First-principles data

Cs3RbTe2O8 in P-3m1, no. 164 by DFT-HSE06 => calculated band gap 4.94 eV
RuRh2 in I4/mmm by DFT-HSE06 => calculated band gap 0.00 eV
TmCuB5O10 in Ibam by r2SCAN+U (remark: 4f levels left out) => calculated band gap 2.67 eV
VS in Cmcm, no. 63 by DFT-HSE06 => calculated band gap 2.67 eV
ZnIn5Ga4 in C2/m by DFT-r2SCAN => calculated band gap 0.00 eV
BaNb2O3(PO4)2 in R-3c by DFT-HSE06 => calculated band gap 4.17 eV; vs experiment: BaNb2O3(PO4)2 (R-3m): band gap 3.55 eV (powder, UV/Vis spectroscopy)
HfRuRhIn in F-43m, no. 216 by DFT-HSE06 => calculated band gap 0.00 eV
Pr2(C2O4)3·6H2O in P-1, no. 2 by DFT-HSE06 (remark: 4f levels left out) => calculated band gap 4.92 eV
Ca4MgRh in C2/c, no. 15 by DFT-r2SCAN => calculated band gap 0.00 eV
YV2Ir2 in I4/mmm, no. 139 by DFT-r2SCAN => calculated band gap 0.00 eV
NaPbVO4 in P2_1/m, no. 11 by DFT-HSE06 => calculated band gap 4.55 eV
Sr3RhCmO6 in R-3c, no. 167 by DFT-HSE06 => calculated band gap 3.72 eV
Tl(H2)(SH) in Pmc2_1, no. 26 by r2SCAN+rVV10 => calculated band gap 2.45 eV
CsAcTa2O7 in P4/mmm, no. 123 by DFT-HSE06 => calculated band gap 3.93 eV
LaZrCu2 in P4/mmm by DFT-r2SCAN => calculated band gap 0.00 eV
Ca4Te3Br2 in C2/m, no. 12 by DFT-HSE06 => calculated band gap 2.97 eV
AgSn2TeSe3 in R-3m, no. 166 by DFT-HSE06 => calculated band gap 0.00 eV
Ti2Se9 in P-1, no. 2 by DFT-HSE06 => calculated band gap 1.40 eV
RbPaOS2 in P21/m by DFT-HSE06 => calculated band gap 3.48 eV
CrAsP in C2/m, no. 12 by DFT-HSE06 => calculated band gap 0.00 eV
CsMgVO4 in P2_1/m, no. 11 by DFT-HSE06 => calculated band gap 5.22 eV
LiCeNp2Se4 in P2/m, no. 10 by DFT-r2SCAN => calculated band gap 0.00 eV
C6H4FeN3O4S in P-1 by DFT-HSE06 => calculated band gap 2.59 eV
Cd4Al6PoO12 in I-43m, no. 217 by DFT-HSE06 => calculated band gap 3.32 eV
Zr2AgIn5 in Pbam, no. 55 by DFT-r2SCAN => calculated band gap 0.00 eV
SrCa6Sn3N2 in Cmmm by DFT-r2SCAN => calculated band gap 0.00 eV
IrGa2 in Cmcm, no. 63 by DFT-r2SCAN => calculated band gap 0.00 eV
Ni3TiSe2S2 in Cmm2, no. 35 by DFT-r2SCAN => calculated band gap 0.06 eV
UPd2Si2 in I4/mmm, no. 139 by DFT-r2SCAN => calculated band gap 0.00 eV; vs experiment: band gap 0 eV (ThCr2Si2 type, a metal, no gap)
KSn3Br7 in C2/m, no. 12 by DFT-HSE06 => calculated band gap 2.49 eV
CsIn2TiBr6 in Cm, no. 8 by DFT-HSE06 => calculated band gap 1.15 eV
Li5Rh3O8 in P-1 by DFT-HSE06 => calculated band gap 0.27 eV